Simulation summary

| compound | symmetry | case | measured | functional | remark | result |
|---|---|---|---|---|---|---|
| Co4CaAs2 | - | (100)-oriented film, with a thickness of about 14 Å, orientation given in the ordered crystal's own axes | - | PBEsol | - | work function φ 4.51 eV |
| BiPdCa | F-43m | (110) slab, film thickness 9.5 Å | - | PBEsol | - | surface energy σ 0.77 J/m2 |
| Zn4CdSe4Te | I-4m2 | (100) slab, film thickness 8.2 Å | - | HSE06 | - | calculated E_gap 2.42 eV |
| CdGeBr4 | C2/m | sheet, 2 layers | - | HSE12s | - | calculated E_gap 3.53 eV |
| Al3Sc2Ge2 | - | (100)-oriented film, with a thickness of about 10 Å, orientation given in the ordered crystal's own axes | - | LDA | - | work function φ 4.09 eV |
| WTaC | P-3m1 | neutral vacant tantalum site (Va_Ta) (site 1 of 2), 48-atom supercell | - | r2SCAN | - | mean radial displacement of the defect's first coordination shell (positive outward) -0.024 Å; largest displacement magnitude among host-lattice atoms 0.079 Å |
| Pd2Ca6Ge | P31m | substitutional silver on the palladium site (Ag_Pd), substitution level 1/6 | - | r2SCAN | - | electronic density of states near the Fermi level (within about 0.4 eV) 0.552 states/eV per atom |
| Al6CuPt | P4/mmm | substitutional gallium on the aluminum site (Ga_Al) (site 1 of 3), substitution level 1/24 | - | r2SCAN | - | ΔE_sub 0.15 eV |
| TiTa2C3 | Pmmm | neutral tantalum-on-titanium antisite (Ta_Ti), supercell size: 48 atoms, reference: pure elements | - | r2SCAN | - | formation energy 0.85 eV |
| Mg2Pd3Sn | P-3m1 | (10-10) surface, 11.7 Å film | - | AM05 | doubtful: it includes the strain energy of another functional's geometry | surface energy σ 1.35 J/m2 |
| Zn4CdMgP4 | C2/m | - | - | HSE06 | doubtful: it includes the strain energy of another functional's geometry | energy relative to the composition-weighted average of MgZn2P2 and CdZn2P2 in their P-3m1 forms 4.772 meV atom⁻¹ |
| Ge3Si11C2 | P1 | neutral vacant silicon site (Va_Si) (site 6 of 11), 32-atom supercell | - | HSEsol | - | electronic density of states near the Fermi level (within about 0.4 eV) 0.109 states/eV per atom |
| In3Ba7O2 | P2/m | substitutional yttrium on the barium site (Y_Ba) (site 3 of 4), substitution level 1/14 | - | r2SCAN | - | lattice parameter a 5.335 Å; b-axis length 5.560 Å; cell parameter along the c axis 13.47 Å; ⟨d_NN⟩ (dopant site, 2-fold coordination) 2.254 Å; per-atom volume change ΔV/V_0 -2.639 % |
| Zn4PdIr2 | I4/mmm | neutral palladium interstitial (Pd_i), 28-atom supercell | - | HSE06 | - | electronic density of states near the Fermi level (within about 0.4 eV) 0.169 states/eV per atom |
| Co3Ir2 | I4/mmm | - | - | PET-OMat-S (machine-learned potential) | - | average volume per atom 12.5 Å³/atom |
| NiAuAgIn2 | P3m1 | (11-20) surface, 8.8 Å film | - | PBEsol | - | surface energy σ 0.99 J/m2 |
| Ba2Se3 | I41md | substitutional chlorine on the selenium site (Cl_Se) (5-fold site), substitution level 1/18 | - | r²SCAN+rVV10 | doubtful: it includes the strain energy of another functional's geometry | ΔE_sub -1.50 eV |
| AuTi4C2Sb | P-6m2 | (11-20) slab, film thickness 4.7 Å | - | r2SCAN | - | work function φ 3.87 eV |
| CrMo2W | P4/mmm | (110) slab, film thickness 4.3 Å | - | r2SCAN | - | electronic density of states near the Fermi level (within about 0.2 eV) 1.017 states/eV per atom |
| InZr3C | Cmcm | substitutional tin on the indium site (Sn_In), substitution level 1/6 | - | r²SCAN+SOC | - | electronic density of states near the Fermi level (within about 0.4 eV) 0.581 states/eV per atom |
| Sn2NaKCl6 | R3 | neutral vacant chlorine site (Va_Cl) (site 2 of 2), 40-atom supercell | - | PBEsol | - | mean radial displacement of the defect's first coordination shell (positive outward) 0.000 Å; largest displacement magnitude among host-lattice atoms 0.578 Å |
| NiBa3O4 | R-3c | substitutional chlorine on the oxygen site (Cl_O) (next to 6 Ba), substitution level 1/16 | - | r²SCAN+rVV10 | - | total spin moment per cell 7 μB |
| stibnite antimony sulfide | Pnma | substitutional copper on the antimony site (Cu_Sb) (5-fold site), substitution level 1/16 | - | LDA+U | doubtful: the moment doesn't fit the electron count, so bands are partly filled on this k-mesh | total spin moment per cell 1.733 μB; maximum spin magnetic moment on a single atom 0.372 μB |
| Ta3Mo2 | I4/mmm | V substituting for Mo, 1 in 10 | - | LDA | - | electronic density of states near the Fermi level (within about 0.4 eV) 0.956 states/eV per atom |
| ZnNiPt2 | I4/mmm | (100) slab, film thickness 9.7 Å | - | r2SCAN | - | mean nearest-neighbour distance 2.610 Å; vertical distance between the film's topmost and bottommost nuclei 7.959 Å; closest atom–atom distance 2.588 Å |
| NiCuSrF6 | C2 | (100) slab, film thickness 5.4 Å | - | HLE16 | - | maximum spin magnetic moment on a single atom 1.619 μB |
| MgCd2SSe2 | P3m1 | (11-20) surface, 9.7 Å film | - | HSE06 | - | electron affinity (EA) 4.60 eV |
| AlMnB | C2/m | (010) slab, film thickness 7.3 Å | - | r2SCAN | - | net spin moment 0.52 μB/atom |
| In2MgP2 | P63/mmc | (10-10) slab, film thickness 13.6 Å | - | r²SCAN+D4 | - | surface energy σ 1.34 J/m2 |
| AuTiZr2 | P4/mmm | neutral vacant zirconium site (Va_Zr), 32-atom supercell | - | PBEsol | - | electronic density of states near the Fermi level (within about 0.4 eV) 0.877 states/eV per atom |
| ZnAgPS4 | I-4 | - | ZnAgPS4 (Pna21): band gap 2.76 eV (powder, optical gap) | M06-SX | - | calculated largest energy gap near the Fermi level 3.817 eV; calculated occupied-unoccupied gap 3.817 eV |
| SnGa3Ba2 | Pmm2 | - | - | HSE06 | - | electronic density of states near the Fermi level (within about 0.4 eV) 0.362 states/eV per atom |